At the rev-vdW-DF2 level, the vanadium tin platinum selenide VSnPtSe6 (P3m1) (+1% isotropic strain within the (0001) plane) shows an electronic DOS in a window of about ±0.2 eV centered on the Fermi energy of 0.396 states/eV per atom, a spin polarization around the Fermi energy of 72.33 %, a maximum local spin moment of 1.477 Bohr magnetons, an elastic strain energy of 1.726 meV per atom and a mean in-plane stress σ∥ (positive = tensile) of 1.181 GPa. At the GGA-PBE level, a sheet of WMoTe4 (remark: doubtful) shows an electronic DOS in a window of about ±0.2 eV centered on the Fermi energy of 0.178 states/eV per atom. According to DFT-LDA, Co (cobalt metal) (Fd-3m) has an electronic DOS in a window of about ±0.2 eV centered on the Fermi energy of 1.454 states/eV per atom, a spin polarization around the Fermi energy of -65.19 % and a maximum local spin moment of 1.753 Bohr magnetons. In experiments on Co (phase not stated), the ordered moment is 1.71 μB (for Co, spin moment, 3d plus 4s, neutron diffraction). According to LDA (VWN), NiAs-type PtSb (P63/mmc) (+1% isotropic strain within the (11-20) plane) has an electronic DOS in a window of about ±0.2 eV centered on the Fermi energy of 0.497 states/eV per atom. According to DFT-LDA, the silver antimonide Ag3Sb (Pm-3m) (remark: doubtful) has an electronic DOS in a window of about ±0.2 eV centered on the Fermi energy of 0.295 states/eV per atom and an average Fermi velocity of 10.40 10⁵ m/s. At the rVV10 level, RuCoNi2Al4 (Pmmm) shows an electronic DOS in a window of about ±0.2 eV centered on the Fermi energy of 0.350 states/eV per atom, a spin polarization around the Fermi energy of 8.60 % and a maximum local spin moment of 0.286 Bohr magnetons. According to GGA-PBEsol, the cadmium palladium nitride Cd3PdN (Pm-3m) has an electronic DOS in a window of about ±0.2 eV centered on the Fermi energy of 0.432 states/eV per atom, a Drude plasma energy ħω_p averaged over directions of 4.634 eV and a mean ρ0 × λ over crystal directions of 13.69 10⁻¹⁶ Ω m². At the r²SCAN+rVV10 level, ReZrS2Te2 (P-6m2) (under an applied pressure of 0.5 GPa) shows an electronic DOS in a window of about ±0.2 eV centered on the Fermi energy of 0.911 states/eV per atom. According to GGA-PBE, the lead iron bismuth oxide Pb2FeBiO6 (Fm-3m) (under an applied pressure of 5 GPa) (remark: not the ground state) has an electronic DOS in a window of about ±0.2 eV centered on the Fermi energy of 0.202 states/eV per atom, a spin polarization around the Fermi energy of -79.13 % and a maximum local spin moment of 2.505 Bohr magnetons. At the DFT-LDA level, Co3Au3Sn2 (R3m) shows an electronic DOS in a window of about ±0.2 eV centered on the Fermi energy of 0.973 states/eV per atom, a spin polarization around the Fermi energy of -48.76 % and a maximum local spin moment of 1.426 Bohr magnetons. At the WC+SOC level, the Li-Al-Pt-Sn compound LiAlPtSn (F-43m) shows an electronic DOS in a window of about ±0.2 eV centered on the Fermi energy of 0.241 states/eV per atom and an average Fermi velocity of 6.744 10⁵ m/s. At the DFT-LDA level, the Nb-Re compound NbRe2 (I4/mmm) shows an electronic DOS in a window of about ±0.2 eV centered on the Fermi energy of 0.811 states/eV per atom. According to RPBE, the Cu-Pt-Ga compound Cu6PtGa (P4/mmm) (-1% isotropic strain within the (110) plane) has an electronic DOS in a window of about ±0.2 eV centered on the Fermi energy of 0.345 states/eV per atom. According to GGA-PBEsol, the sodium zinc germanide NaZn2Ge2 (I4/mmm) (keeping the SrZn2Ge2 lattice) has an electronic DOS in a window of about ±0.2 eV centered on the Fermi energy of 0.248 states/eV per atom. According to GGA-PBE, antifluorite dimagnesium stannide (remark: doubtful) has an electronic DOS in a window of about ±0.2 eV centered on the Fermi energy of 0.081 states/eV per atom. According to PW91, the strontium titanium niobium oxide Sr2TiNbO6 (I4/m) (uniaxial strain ε = +1% along [100]) has an electronic DOS in a window of about ±0.2 eV centered on the Fermi energy of 0.215 states/eV per atom. At the DFT-LDA level, TiC (titanium(IV) carbide) (Fm-3m) (keeping the VC lattice) shows an electronic DOS in a window of about ±0.2 eV centered on the Fermi energy of 0.140 states/eV per atom, an isotropic shear modulus μ (Hill approximation) of 265.6 GPa, an aggregate Young's modulus Y (VRH) of 667.2 GPa, an elastic tensor component C11 of 959.4 GPa, an elastic tensor component C12 of 203.7 GPa and an elastic tensor component C44 of 209.1 GPa. Experimentally, unstrained TiC (Fm-3m) has a shear modulus of 188.51 GPa and a C12 of 113 GPa. Experimentally, unstrained TiC (NaCl structure, Fm-3m) has a C11 of 500 GPa and a C44 of 175 GPa. Experimentally, unstrained TiC (fcc, Fm-3m) has a Young's modulus of 470 GPa. At the vdW-DF level, Ti3Se2Te4 (P3m1) shows an electronic DOS in a window of about ±0.2 eV centered on the Fermi energy of 0.404 states/eV per atom. According to WC, SnSi2 (I-4m2) (on the lattice of GeSi2) has an electronic DOS in a window of about ±0.2 eV centered on the Fermi energy of 0.041 states/eV per atom. According to GGA-PBEsol, the Ni-Pd compound NiPd (Pm-3m) has an electronic DOS in a window of about ±0.2 eV centered on the Fermi energy of 1.473 states/eV per atom, an average Fermi velocity of 2.837 10⁵ m/s and a maximum local spin moment of 0.805 Bohr magnetons. At the PBEsol+D3(BJ) level, eta-Sn4Au (Ccce) ((001) in-plane biaxial strain of +1%, no out-of-plane cell relaxation) shows an electronic DOS in a window of about ±0.2 eV centered on the Fermi energy of 0.465 states/eV per atom. According to GGA-PBEsol, the cadmium copper sulfide CdCuS2 (P3m1) has an electronic DOS in a window of about ±0.2 eV centered on the Fermi energy of 0.535 states/eV per atom. At the r²SCAN level, the Ti-Nb-Mo compound TiNbMo2 (Imm2) (uniaxial strain ε = -0.8% along [100]) shows an electronic DOS in a window of about ±0.2 eV centered on the Fermi energy of 0.814 states/eV per atom, an average Fermi velocity of 4.367 10⁵ m/s, an elastic strain energy of 0.823 meV per atom and a uniaxial stress σ (positive in tension) of -1.888 GPa. At the DFT-LDA level, the titanium tantalum niobium nitride TiTa2NbN4 (R3m) (under an applied pressure of 8 GPa) shows an electronic DOS in a window of about ±0.2 eV centered on the Fermi energy of 0.423 states/eV per atom.